First-principles data

BCN (space group No. 10) | r²SCAN, at 300 K with vibrations | volume at 300 K with vibrations by r2SCAN: 5.89 Å³ per atom
NaFe4N4 (space group No. 164) | DFT-r2SCAN | volume: 11.4 Å³ per atom
Cu2ZnGe2 (space group No. 164) | DFT-r2SCAN | volume: 15.3 Å³ per atom
SrAu4S3 (space group No. 167) | r²SCAN+rVV10 | formation energy: -0.63 eV per atom
GaHf3N5 (space group No. 6) | DFT-r2SCAN | formation energy: -1.57 eV per atom
CaIn2TiO6 (space group No. 73) | DFT-r2SCAN | formation energy: -2.52 eV per atom
Sr4TaP (space group No. 11) | DFT-r2SCAN (remark: the magnetic order is undecided) | net magnetic moment: 0.01 μB per atom
Ba2Al2Te5 (space group Cmc21) | DFT-r2SCAN | theoretical band gap: 1.37 eV
Sr3MgAs6O18I2 (space group R3) | r²SCAN+rVV10 | net magnetic moment: 0.00 μB per atom
BaSrPb2Sn2 (space group P2/m) | r²SCAN+rVV10 | bulk modulus: 37 GPa
(0 1 0) Ge2TcO6 surface (space group No. 14) | DFT-r2SCAN | ionization potential: 7.36 eV
Ba2GaSe3 (space group No. 14) | DFT-r2SCAN | density: 4.63 g/cm³ | energy above competing phases: 37 meV/atom | cohesive energy: 4.21 eV/atom
Ca4TiAs4 (space group No. 19) | DFT-r2SCAN | formation energy: -1.29 eV per atom
La2GdO4 (space group No. 164) | DFT-HSE06 | theoretical least direct gap: 1.39 eV
layered perovskite Sr2VO4 | r²SCAN+U | volume: 13.3 Å³ per atom [observed: volume 13.22 Å³/atom (diffraction)]
Zn3HfS5 (space group P3m1) | r²SCAN+rVV10 | net magnetic moment: 0.00 μB per atom